| formula | space group | system | method | remark | result | experiment |
|---|---|---|---|---|---|---|
| ordered HfSSe0.5Te0.5 | #11 | lattice fixed to that of Pt2S2SeTe | DFT (PBEsol) | - | density of states N(E) averaged over approximately E_F ± 0.4 eV 0.393 states/eV per atom | - |
| La6Sn3S2 | I4/mmm | - | hybrid DFT (HSE06) | - | density of states N(E) averaged over approximately E_F ± 0.4 eV 0.472 states/eV per atom | - |
| Fe12Si5 | #155 | - | DFT (r2SCAN) | - | density of states N(E) averaged over approximately E_F ± 0.4 eV 0.542 states/eV per atom; electron spin polarization in an energy window around E_F -52.09 %; highest spin moment of any atom 2.762 μB | - |
| AuIn2 | Pnma | - | DFT (r2SCAN) | - | density of states N(E) averaged over approximately E_F ± 0.4 eV 0.375 states/eV per atom | - |
| Si9C7 | #156 | at 2 GPa | hybrid DFT (HSE06) | - | density of states N(E) averaged over approximately E_F ± 0.4 eV 0.153 states/eV per atom | - |
| NbPdSi | #62 | ε_biax = -2.4% in the (010) plane | optB88-vdW | doubtful: the average over energy may be far from the value at the Fermi level itself, and can even change the other way | density of states N(E) averaged over approximately E_F ± 0.4 eV 0.575 states/eV per atom | - |
| ZrTaNbMoS8 | #8 | - | r2SCAN+D3(BJ) | - | density of states N(E) averaged over approximately E_F ± 0.4 eV 0.494 states/eV per atom | - |
| Cu10AlIn | P-62m | - | optB86b-vdW+SOC | - | density of states N(E) averaged over approximately E_F ± 0.4 eV 0.284 states/eV per atom | - |
| Fe3MnCo2Ni6 | #6 | - | SCAN | - | density of states N(E) averaged over approximately E_F ± 0.4 eV 0.691 states/eV per atom; electron spin polarization in an energy window around E_F -56.47 %; highest spin moment of any atom 3.520 μB | - |
| Nb2MoIr3Co6 | #47 | ε_biax = +1.2% in the (001) plane | DFT (PBEsol) | - | density of states N(E) averaged over approximately E_F ± 0.4 eV 0.866 states/eV per atom; electron spin polarization in an energy window around E_F -2.30 %; highest spin moment of any atom 0.167 μB; E_strained − E_unstrained 5.072 meV atom⁻¹; mean biaxial stress (tension positive) 5.346 GPa | - |
| Sr2LaFe3O9 | #164 | ε_biax = +1% in the (0001) plane | mBEEF | - | density of states N(E) averaged over approximately E_F ± 0.4 eV 0.218 states/eV per atom; electron spin polarization in an energy window around E_F -7.18 %; highest spin moment of any atom 3.550 μB | unstrained Sr2LaFe3O9 (P-3c1): ordered moment 3.28 μB (for Fe, 5 K, neutron powder diffraction) |
| VPtS3Se | P3m1 | spins alternating (10-10) planes | rev-vdW-DF2 | - | density of states N(E) averaged over approximately E_F ± 0.4 eV 0.487 states/eV per atom; highest spin moment of any atom 0.838 μB; energy relative to the ferromagnetically initialized configuration 57.13 meV per V atom | - |
| NiAgSn6 | #148 | - | DFT (PBEsol) | - | density of states N(E) averaged over approximately E_F ± 0.4 eV 0.424 states/eV per atom | - |
| TaWS5 | C2/c | - | DFT (PBEsol) | - | density of states N(E) averaged over approximately E_F ± 0.4 eV 0.542 states/eV per atom | - |
| PdNi6Cu2In3 | #156 | - | DFT (PBEsol) | - | density of states N(E) averaged over approximately E_F ± 0.4 eV 0.849 states/eV per atom | - |
| Zr2FeAl3 | R-3m | spins parallel | DFT (PBEsol) | - | density of states N(E) averaged over approximately E_F ± 0.4 eV 0.956 states/eV per atom; electron spin polarization in an energy window around E_F -8.41 %; highest spin moment of any atom 1.717 μB | - |
| MnIrZn4 | C2/m | - | DFT (PBEsol) | - | density of states N(E) averaged over approximately E_F ± 0.4 eV 0.355 states/eV per atom; polycrystalline shear modulus in the Voigt-Reuss-Hill approximation 77.82 GPa; Hill-averaged Young's modulus 199.6 GPa; highest spin moment of any atom 3.504 μB; Hill-averaged Poisson ratio 0.282; aggregate compressional wave velocity V_P 4.934 km s⁻¹ | - |
| Nb2VN3 | #8 | uniaxial [100] strain of +2.4%, laterally clamped | TPSS | - | density of states N(E) averaged over approximately E_F ± 0.4 eV 0.287 states/eV per atom | - |
| Ba3Sc2HfO9 | P-3m1 | +1% biaxial strain in the (0001) plane, other dimensions held | rSCAN | - | density of states N(E) averaged over approximately E_F ± 0.4 eV 0.809 states/eV per atom | - |
| Pb3Si4C2Ge5 | #160 | - | DFT (PBEsol) | - | density of states N(E) averaged over approximately E_F ± 0.4 eV 0.233 states/eV per atom | - |
| PtV2SnS8 | #10 | - | r2SCAN+D3(BJ) | - | density of states N(E) averaged over approximately E_F ± 0.4 eV 0.407 states/eV per atom; electron spin polarization in an energy window around E_F 66.21 %; polycrystalline shear modulus in the Voigt-Reuss-Hill approximation 23.78 GPa; Hill-averaged Young's modulus 60.52 GPa; highest spin moment of any atom 1.258 μB; Hill-averaged Poisson ratio 0.272 | - |
| LaWO4 | #15 | - | rMS-RPBEl | - | density of states N(E) averaged over approximately E_F ± 0.4 eV 0.433 states/eV per atom | - |
| FeCo3Pd | #1 | P1 ordering | HSE12 | - | density of states N(E) averaged over approximately E_F ± 0.4 eV 0.223 states/eV per atom; electron spin polarization in an energy window around E_F -13.90 %; highest spin moment of any atom 3.408 μB | - |
| Y6O3N2 | #12 | lattice fixed to that of Sc6O3N2 | DFT (PBEsol) | - | density of states N(E) averaged over approximately E_F ± 0.4 eV 0.310 states/eV per atom | - |
| CaHgGe | #62 | - | DFT (LDA) | - | density of states N(E) averaged over approximately E_F ± 0.4 eV 0.291 states/eV per atom; ΔE relative to P63/mmc -25.20 meV atom⁻¹ | - |
| V9Nb2 | #12 | at 9 GPa | DFT (LDA) | - | density of states N(E) averaged over approximately E_F ± 0.4 eV 1.524 states/eV per atom | - |
| ScSe5 | Cmcm | - | optB88-vdW | - | density of states N(E) averaged over approximately E_F ± 0.4 eV 0.406 states/eV per atom | - |
| Ag3AlS4 | #42 | - | HSE12s | - | density of states N(E) averaged over approximately E_F ± 0.4 eV 0.520 states/eV per atom | - |
| TiV2SnS8 | P2/m | - | rVV10+SOC | - | density of states N(E) averaged over approximately E_F ± 0.4 eV 0.541 states/eV per atom; highest spin moment of any atom 1.080 μB; maximum absolute m_orb over all atomic sites 0.027 μB | - |
| Y6Ir3CoNi2Zn3 | #44 | ε_[001] = -2.25%, uniaxial | DFT (PBEsol) | - | density of states N(E) averaged over approximately E_F ± 0.4 eV 0.686 states/eV per atom; E_strained − E_unstrained 3.545 meV atom⁻¹; axial stress under uniaxial loading (tensile positive) -2.633 GPa | - |
| Co2C | #60 | lattice fixed to that of Co2N | DFT (PBEsol) | - | density of states N(E) averaged over approximately E_F ± 0.4 eV 1.117 states/eV per atom; polycrystalline shear modulus in the Voigt-Reuss-Hill approximation 98.92 GPa; Hill-averaged Young's modulus 267.6 GPa; Hill-averaged Poisson ratio 0.353; aggregate compressional wave velocity V_P 7.279 km s⁻¹; transverse sound velocity v_t of the polycrystalline aggregate 3.471 km s⁻¹ | - |
| ZrMo3S8 | Imm2 | - | DFT (LDA) | doubtful: the average over energy may be far from the value at the Fermi level itself, and can even change the other way | density of states N(E) averaged over approximately E_F ± 0.4 eV 0.309 states/eV per atom | - |